With DFT (r2SCAN), we obtain for double perovskite caesium silver indium bromide a cell length a of 11.07 Å, a density of 4.744 g/cm³ and a mean nearest-neighbor separation of 2.956 Å. Experimentally, it has a = 11 Å (cubic double perovskite, powder, XRD).
Calculations on orthorhombic Ni$_6$CoMn (#25) (+3% uniaxial strain parallel to [001]) with DFT (PBE) yield a cell length a of 4.050 Å, a lattice constant b of 4.966 Å, a lattice parameter c of 4.494 Å, a density of 8.560 g/cm³, a mean nearest-neighbor separation of 2.459 Å and a minimum distance from Ni to its nearest neighbors of 2.422 Å.
Calculations on trigonal MoTiSeS (#156) (-0.75% uniaxial strain parallel to [11$\bar{2}$0]) with DFT (PBEsol) yield a cell length a of 3.258 Å, a lattice parameter c of 6.613 Å, a density of 6.995 g/cm³, a mean nearest-neighbor separation of 2.455 Å, a minimum distance from Mo to its nearest neighbors of 2.437 Å and a maximum first-shell bond length around molybdenum of 2.604 Å.
With DFT (PBE), we obtain for tetragonal CoMnLi$_2$As$_2$ (#115) (remark: doubtful) a cell length a of 3.816 Å, a lattice parameter c of 6.255 Å, a density of 5.061 g/cm³, a mean nearest-neighbor separation of 2.502 Å, a minimum distance from Co to its nearest neighbors of 2.409 Å and a maximum first-shell bond length around cobalt of 2.835 Å.
With DFT (PBEsol), we obtain for rock-salt yttrium(III) nitride a cell length a of 4.855 Å, a density of 5.972 g/cm³, a mean nearest-neighbor separation of 2.428 Å and a smallest separation between any yttrium atom and another atom of 2.428 Å. In the lab, YN (Fm-3m) shows a = 4.894 Å (B1) and a density of 5.89 g/cm³ (X-ray density).
Calculations on trigonal SnTaHfS$_6$ (#156) (P = 2 GPa) with PBE+D3(BJ) yield a cell length a of 3.504 Å, a lattice parameter c of 16.80 Å, a density of 6.232 g/cm³, a mean nearest-neighbor separation of 2.513 Å, a minimum distance from Hf to its nearest neighbors of 2.512 Å and a maximum first-shell bond length around hafnium of 2.514 Å.
Calculations on rhombohedral HgBaF$_4$ (#166) (P = 8 GPa) with DFT (PBEsol) yield a cell length a of 4.061 Å, a lattice parameter c of 19.55 Å, a density of 7.387 g/cm³, a mean nearest-neighbor separation of 2.382 Å, a minimum distance from Hg to its nearest neighbors of 2.296 Å and a maximum first-shell bond length around mercury of 2.434 Å.
Calculations on PbBiSbTe4 (I-4m2) with DFT (r2SCAN) yield a cell length a of 6.292 Å, a lattice parameter c of 12.68 Å, a density of 6.934 g/cm³ and a mean nearest-neighbor separation of 3.097 Å.
With DFT (PBEsol), we obtain for monoclinic Co$_2$Fe (#12) (-1.5% (001) biaxial strain) a cell length a of 8.030 Å, a lattice constant b of 2.427 Å, a lattice parameter c of 7.189 Å, a density of 9.129 g/cm³, a mean nearest-neighbor separation of 2.396 Å and a minimum distance from Fe to its nearest neighbors of 2.396 Å.
With DFT (PBEsol), we obtain for Al4As3Sb (Cm) (+3% biaxial strain in the (010) plane) a cell length a of 14.01 Å, a lattice constant b of 4.035 Å, a lattice parameter c of 7.321 Å, a density of 3.703 g/cm³, a mean nearest-neighbor separation of 2.517 Å and a minimum distance from As to its nearest neighbors of 2.487 Å.
Calculations on rhombohedral nickel subsulphide with DFT (PBE) yield a cell length a of 5.723 Å, a lattice parameter c of 7.135 Å, a density of 5.913 g/cm³, a mean nearest-neighbor separation of 2.254 Å, a minimum distance from Ni to its nearest neighbors of 2.254 Å and a maximum first-shell bond length around nickel of 2.538 Å. In the lab, it shows a = 5.746, c = 7.134 Å (heazelwoodite, rhombohedral) and a density of 5.82 g/cm³ (heazlewoodite).
With DFT (PBE), we obtain for ScGa2AlN4 (P3m1) (at 16 GPa) a cell length a of 3.179 Å, a lattice parameter c of 10.26 Å, a density of 4.946 g/cm³, a mean nearest-neighbor separation of 1.912 Å, a minimum distance from Al to its nearest neighbors of 1.844 Å and a maximum first-shell bond length around aluminum of 1.905 Å.
With DFT (r2SCAN), we obtain for monoclinic In$_3$P$_2$As (#8) (Cm ordering, 50% unlike pairs) a cell length a of 15.65 Å, a lattice constant b of 4.216 Å, a lattice parameter c of 10.06 Å, a density of 5.004 g/cm³, a mean nearest-neighbor separation of 2.570 Å and a conventional-cell β of 105.7 °.
With DFT (PBE), we obtain for rhombohedral Ni$_4$CoSi$_{10}$ (#166) (-1.5% uniaxial strain parallel to [0001]) a cell length a of 3.847 Å, a lattice parameter c of 46.20 Å, a density of 4.833 g/cm³, a mean nearest-neighbor separation of 2.316 Å, a minimum distance from Ni to its nearest neighbors of 2.315 Å and a maximum first-shell bond length around nickel of 2.371 Å.
Calculations on Co4V4Si7 (I4/mmm) with DFT (PBE) yield a cell length a of 12.20 Å and a lattice parameter c of 4.871 Å.
With DFT (PBEsol), we obtain for rhombohedral HfAl$_2$SrO$_6$ (#155) a cell length a of 5.257 Å, a lattice parameter c of 12.73 Å, a density of 6.803 g/cm³ and a mean nearest-neighbor separation of 1.954 Å.
Calculations on Cr9FeB6 (I4/m) with DFT (PBE) yield a cell length a of 5.387 Å and a lattice parameter c of 10.03 Å.
Calculations on hexagonal Co$_{12}$Dy$_2$P$_7$ (#174) with DFT (PBE) yield a cell length a of 9.002 Å and a lattice parameter c of 3.582 Å.
Calculations on ScAl3N4 (P-43m) (at 4 GPa) with DFT (PBEsol) yield a cell length a of 4.468 Å, a density of 3.386 g/cm³, a mean nearest-neighbor separation of 1.920 Å and an average nearest-neighbor distance at the 4-coordinate Sc site of 2.035 Å.
With DFT (r2SCAN), we obtain for α-VSr$_2$O$_4$ (#139) (-1.5% (110) biaxial strain) a cell length a of 3.792 Å, a lattice parameter c of 12.54 Å, a density of 5.346 g/cm³, a mean nearest-neighbor separation of 2.079 Å, a minimum distance from V to its nearest neighbors of 1.896 Å and a maximum first-shell bond length around vanadium of 1.985 Å. As measured, unstrained VSr2O4 (I4/mmm) has a = 3.837, c = 12.543 Å (powder, 280 K, high-resolution synchrotron XRD).
With DFT (PBE), we obtain for CdZnTe2 (P3m1) (+1% biaxial strain in the (0001) plane) a cell length a of 4.541 Å, a lattice parameter c of 7.391 Å, a density of 5.448 g/cm³, a mean nearest-neighbor separation of 2.731 Å, a minimum distance from Cd to its nearest neighbors of 2.826 Å and a maximum first-shell bond length around cadmium of 2.850 Å.
Calculations on monoclinic NbTiVO$_6$ (#8) (-3% (001) biaxial strain) with DFT (PBE) yield a cell length a of 14.09 Å, a lattice constant b of 2.931 Å, a lattice parameter c of 4.987 Å, a density of 4.652 g/cm³, a mean nearest-neighbor separation of 1.941 Å and a minimum distance from O to its nearest neighbors of 1.874 Å.
Calculations on Li2TiF6 (P42/mnm) (-1.5% biaxial strain in the (001) plane) with DFT (PBEsol) yield a cell length a of 4.572 Å, a lattice parameter c of 8.995 Å, a density of 3.104 g/cm³, a mean nearest-neighbor separation of 1.893 Å, a minimum distance from Ti to its nearest neighbors of 1.870 Å and a maximum first-shell bond length around titanium of 1.872 Å. As measured, unstrained Li2TiF6 (trirutile, P42/mnm) has a = 4.63 Å.
Calculations on Mg2CdZn3O6 (Pmmm) (-1.6% biaxial strain in the (001) plane) with DFT (r2SCAN) yield a cell length a of 3.006 Å, a lattice constant b of 4.316 Å, a lattice parameter c of 9.324 Å, a density of 6.222 g/cm³, a mean nearest-neighbor separation of 2.103 Å and a minimum distance from O to its nearest neighbors of 2.072 Å.
With DFT (PBEsol), we obtain for MnP-type palladium monogermanide (#62) (+1% (010) biaxial strain) a cell length a of 5.766 Å, a lattice constant b of 3.520 Å, a lattice parameter c of 6.261 Å, a density of 9.360 g/cm³, a mean nearest-neighbor separation of 2.490 Å and a minimum distance from Pd to its nearest neighbors of 2.490 Å. When PdGe (Pnma) is measured, a = 5.782, b = 3.481, c = 6.259 Å (on the paper's own axes).
With DFT (PBE), we obtain for rhombohedral Ti$_2$Hf$_2$C$_3$N (#166) (-3% uniaxial strain parallel to [0001]) a cell length a of 3.198 Å, a lattice parameter c of 29.87 Å, a density of 9.469 g/cm³, a mean nearest-neighbor separation of 2.212 Å, a minimum distance from Hf to its nearest neighbors of 2.216 Å and a maximum first-shell bond length around hafnium of 2.288 Å.
With rev-vdW-DF2, we obtain for In4Ga4SSe7 (Pm) a cell length a of 6.754 Å, a lattice constant b of 3.890 Å, a lattice parameter c of 16.37 Å, a density of 5.108 g/cm³, a mean nearest-neighbor separation of 2.527 Å and a conventional-cell β of 90.04 °.
Calculations on TiTaMo4 (P2/m) (+1.5% biaxial strain in the (001) plane) with DFT (r2SCAN) yield a cell length a of 2.849 Å, a lattice constant b of 4.521 Å, a lattice parameter c of 7.598 Å, a density of 10.40 g/cm³, a mean nearest-neighbor separation of 2.687 Å and a minimum distance from Ti to its nearest neighbors of 2.706 Å.
Calculations on monoclinic Ga$_3$InN$_4$ (#6) (+2% uniaxial strain parallel to [010]) with DFT (PBE) yield a cell length a of 5.366 Å, a lattice constant b of 3.367 Å, a lattice parameter c of 5.717 Å, a density of 6.110 g/cm³, a mean nearest-neighbor separation of 1.988 Å and a minimum distance from Ga to its nearest neighbors of 1.928 Å.
Calculations on orthorhombic Cu$_3$Co (#47) with DFT (PBEsol) yield a cell length a of 2.454 Å, a lattice constant b of 3.599 Å, a lattice parameter c of 5.032 Å, a density of 9.324 g/cm³ and a mean nearest-neighbor separation of 2.454 Å.
Calculations on tetragonal SiZrTa$_2$O$_8$ (#115) with DFT (PBE) yield a cell length a of 3.526 Å, a lattice parameter c of 10.44 Å, a density of 7.797 g/cm³ and a mean nearest-neighbor separation of 2.005 Å.
Calculations on CoNiAl2 (P2/m) (-1.5% biaxial strain in the (010) plane) with DFT (PBEsol) yield a cell length a of 4.104 Å, a lattice constant b of 2.732 Å, a lattice parameter c of 4.589 Å, a density of 5.970 g/cm³, a mean nearest-neighbor separation of 2.442 Å and a minimum distance from Al to its nearest neighbors of 2.442 Å.